We ran SCAN+rVV10 on a Nb_Sn center in NaCl-type tin(II) selenide (12.5% Nb doping) and found that its total magnetic moment per cell is 2.906 μ_B and its maximum site-projected spin moment is 1.988 μ_B.
We ran DFT-r2SCAN on the (11-20) facet of Ga2In3As2Sb3 (R3m) (film thickness 4.4 Å) and found that its calculated E_gap is 1.47 eV.
We ran DFT-r2SCAN on a (100) slab of AuWTa (≈8 Å thick, Au → Cu substitution at the outermost Au sites) and found that its electronic density of states near the Fermi level (within about 0.2 eV) is 0.672 states/eV per atom.
When Sn6Au3Pd (P3m1) is calculated with DFT-r2SCAN, the lattice parameter a is 4.539 Å, the cell length c is 13.24 Å, the calculated density is 9.910 g/cm³, the mean nearest-neighbour distance is 2.804 Å and the minimum distance between any two atoms is 2.719 Å.
When ZrTiHf2O8 (I-4) is calculated with B3LYP, the calculated widest band gap in the vicinity of the Fermi level is 5.328 eV and the calculated HOMO-LUMO gap is 5.328 eV.
When a Pb_S^0 center in Pb2Cs2STe2 (C2/m) (28-atom supercell, referenced to the pure elements) is calculated with DFT-PBEsol, the energy of formation is 3.29 eV.
We ran DFT-PBEsol on the (100) facet of CaCs2I4 (I4/mmm) (film thickness 12.1 Å) and found that its ionisation energy is 5.57 eV.
We ran HISS on Zr substituting for Ti (next to 8 Al, 1 Ta and 3 Ti) in Ti5TaAl6 (Cmmm) (1 in 15) and found that its electronic density of states near the Fermi level (within about 0.4 eV) is 0.445 states/eV per atom.
When a C_N center (next to 1 Al and 3 Ga) in AlGa5N4P2 (P3) (1 in every 12 substituted) is calculated with DFT-HSE06, the calculated widest band gap in the vicinity of the Fermi level is 1.553 eV and the calculated HOMO-LUMO gap is 0.000 eV.
We ran DFT-PBEsol on MoB3 (molybdenum triboride) (R-3m) and found that its electronic density of states near the Fermi level (within about 0.4 eV) is 0.115 states/eV per atom.
We ran DFT-PBEsol on the (100) surface of ScTiP (P4/nmm) (13.0 Å film) and found that its surface energy γ is 1.96 J/m^2.
When Ni5Fe3 (Cmmm) is calculated with WC, the total magnetic moment per atom is 1.39 μB/atom.
When the (11-20) facet of SnCdPbS3 (P3m1) (film thickness 6.0 Å) is calculated with DFT-PBEsol, the ionisation energy is 4.69 eV.
We ran HISS on Mg2GeO4 (Fd-3m) and found that its calculated widest band gap in the vicinity of the Fermi level is 6.608 eV and its calculated HOMO-LUMO gap is 6.608 eV. Experimentally, Mg2GeO4 (spinel, Fd-3m) has an optical gap of 5.1 eV (film, spectroscopic ellipsometry).
When the (100) facet of beta-NaFeO2-type magnesium tin nitride (film thickness 14.8 Å) is calculated with DFT-HSE06, the calculated E_gap is 1.29 eV. Measurements on bulk MgSnN2 (alloy, Fm-3m) find a band gap of 2.3 eV.
We ran EAM (force field) on the (110) facet of Ag8Au (I4/mmm) (film thickness 6.1 Å) and found that its surface energy γ is 0.91 J/m^2.
When Pb3ZnSi2 (Pn-3m) is calculated with DFT-HSE06, the calculated E_gap is 0.00 eV.
We ran PBEsol+DMFT on a Co_Ni center in NiCuO2 (P63/mmc) (1 in every 8 substituted) and found that its largest screened d-shell local moment in the paramagnetic phase is 1.567 μ_B and its largest instantaneous d-electron local moment is 1.736 μ_B.
We ran DFT-PBEsol on ordered In0.5Al0.5Se (P-1) and found that its hole effective mass (harmonic mean over directions) is 0.320 mₑ, its shear modulus (VRH average) is 12.50 GPa, its VRH Young's modulus is 31.60 GPa, its νH is 0.264 and its longitudinal acoustic velocity (polycrystalline average) is 2.845 km s⁻¹.
We ran r2SCAN-L on a Re_Cr center in C11b AlCr2 (I4/mmm) (1 in every 18 substituted) and found that its substitution energy E_sub is -0.30 eV.
When Ta2Zn3O8 (C2/c) is calculated with DFT (LDA) (remark: doubtful: it includes the strain energy of another functional's geometry), the formation energy from the elements is -2.55 eV/atom.
When the (110) surface of RuPt4Pd (P4/mmm) (3.9 Å film) is calculated with DFT-PBEsol (remark: doubtful), the electronic density of states near the Fermi level (within about 0.2 eV) is 1.433 states/eV per atom.
We ran DFT-r2SCAN on a neutral Si-on-Au antisite in V6AuSi (Pm-3) (32-atom cell) and found that its electronic density of states near the Fermi level (within about 0.4 eV) is 1.063 states/eV per atom, its spin polarization around the Fermi energy is -0.08 %, its total magnetic moment per cell is 8.169 μ_B and its maximum site-projected spin moment is 0.417 μ_B.
When a neutral Mg-on-Pd antisite (site 1 of 5) in MgVPd14 (P4/mmm) (32-atom cell) is calculated with DFT-r2SCAN, the electronic density of states near the Fermi level (within about 0.4 eV) is 1.074 states/eV per atom, the spin polarization around the Fermi energy is 18.36 %, the total magnetic moment per cell is 2.8 μ_B and the maximum site-projected spin moment is 1.779 μ_B.
When a F_O center in HgRb2O2 (I4/mmm) (1 in every 18 substituted) is calculated with DFT-r2SCAN, the total magnetic moment per cell is 1 μ_B and the maximum site-projected spin moment is 0.514 μ_B.
We ran DFT-PBEsol on Na2RbCs3As2 (P3m1) and found that its hole effective mass (harmonic mean over directions) is 2.286 mₑ, its shear modulus (VRH average) is 7.41 GPa, its VRH Young's modulus is 18.49 GPa, its elastic stiffness constant C11 is 27.58 GPa and its elastic stiffness constant C12 is 10.49 GPa.
When the (101) facet of AlInBaTe4 (P4/nbm) (film thickness 8.1 Å) is calculated with DFT-HSE06, the calculated E_gap is 2.02 eV.
When a V_O^0 center (4-fold site) in Cs2UO4 (cesium monouranate) (Cmmm) (28-atom host supercell) is calculated with DFT-r2SCAN, the total magnetic moment per cell is 2 μ_B and the maximum site-projected spin moment is 0.623 μ_B.
When the (110) facet of IrCaP (I41md) (film thickness 11.7 Å) is calculated with DFT-r2SCAN, the work function φ is 3.68 eV.
We ran DFT-HSE06 on a Cu_Hf center (6-fold site) in Hf3Si2 (P4/mbm) (1 in every 18 substituted) and found that its substitution energy E_sub is 3.03 eV.
We ran PET-MAD-S 1.6 (machine-learned potential) on Nb2Ta2Ti2C3 (C2/m) (remark: doubtful: it relaxed to a cell whose proportions differ from the given one's by over 8%) and found that its shear modulus (VRH average) is 91.74 GPa, its VRH Young's modulus is 238.7 GPa, its νH is 0.301, its longitudinal acoustic velocity (polycrystalline average) is 5.928 km s⁻¹, its polycrystalline shear wave velocity is 3.164 km s⁻¹ and its Debye temperature derived from elastic moduli is 440.0 K.
When an Al_Zn center (site 2 of 3) in Zn3S2Se (P21) (1 in every 12 substituted) is calculated with MACE-MPA-0 (machine-learned potential), the substitution energy E_sub is -0.17 eV.